When ThOBr in R$\bar{3}$m, rhombohedral is calculated with r²SCAN+rVV10, the field gradient Vzz (Th) is 18.5 ×10²¹ V/m², the field gradient's asymmetry (Th) is 0.00, the quadrupole coupling size (Th) is 1392 MHz, the highest NQR line (Th) is 417 MHz, the field gradient Vzz (O) is 0.87 ×10²¹ V/m² and the field gradient's asymmetry (O) is 0.00. When SrPt$_2$SnSi in P4/nmm, tetragonal is calculated with r2SCAN, the nearest neighbours (Pt–Si) is 2.37 Å, the nearest neighbours (Pt–Sn) is 2.77 Å and the nearest neighbours (Sr–Pt) is 3.31 Å. We ran r²SCAN+rVV10 on SrCaSb$_2$As$_2$ in Pm, monoclinic and found that its wavelength (dip in reflectance) is 400 nm and its reflectance (dip in reflectance) is 39 %. We ran r2SCAN on K$_2$Mg$_2$TeO$_6$ in C2/m, monoclinic and found that its formation energy is -2.10 eV per atom. We ran r²SCAN+rVV10 on beta-GaTe and found that its mean electron effective mass is 0.27 electron masses. We ran r2SCAN on AgZnPO$_4$ in I$\bar{4}$, tetragonal and found that its volume is 14.2 Å³ per atom. Experiment gives AgZnPO4 (P21/c) a volume of 14.08 Å³/atom (296 K, diffraction). We ran r2SCAN on HfTaW$_{14}$ in Cmmm, orthorhombic and found that its resistivity times mean free path along worst axis is 12.4 ×10⁻¹⁶ Ω m². When Mg$_8$Au$_2$In in C2/m, monoclinic is calculated with r2SCAN, the states at the Fermi level is 0.39 per eV per atom. We ran r2SCAN on AgBiCr$_4$O$_{14}$ in I4, tetragonal and found that its electron density of states mass is 14 m_e, its effective density of conduction states at 300 K is 1.2e+21 per cm³, its distance to the next conduction band is 0.00 eV, its hole mass is 48 m_e, its hole density of states mass is 26 m_e and its effective density of valence states at 300 K is 3.4e+21 per cm³. When LaPt$_2$Al$_3$ in P6/mmm, hexagonal is calculated with r2SCAN, the field gradient Vzz (La) is 13.8 ×10²¹ V/m², the field gradient's asymmetry (La) is 0.00, the quadrupole coupling size (La) is 68.6 MHz, the highest NQR line (La) is 14.7 MHz, the field gradient Vzz (Al) is -2.01 ×10²¹ V/m² and the field gradient's asymmetry (Al) is 0.43. When MgAu$_3$Zn$_3$ in R$\bar{3}$, rhombohedral is calculated with r2SCAN, the colour CIELAB (L*) is 86, the colour CIELAB (a*) is 0.00, the colour CIELAB (b*) is 1 and the colour CIELAB (C*) is 1. We ran r2SCAN on SrRuRhGe2 in I-4m2 and found that its interband ε2 (0.5 eV) is 18, its interband ε2 (0.75 eV) is 12, its interband ε2 (1 eV) is 15, its interband ε2 (1.25 eV) is 17, its interband ε2 (1.5 eV) is 19 and its interband ε2 (2 eV) is 15.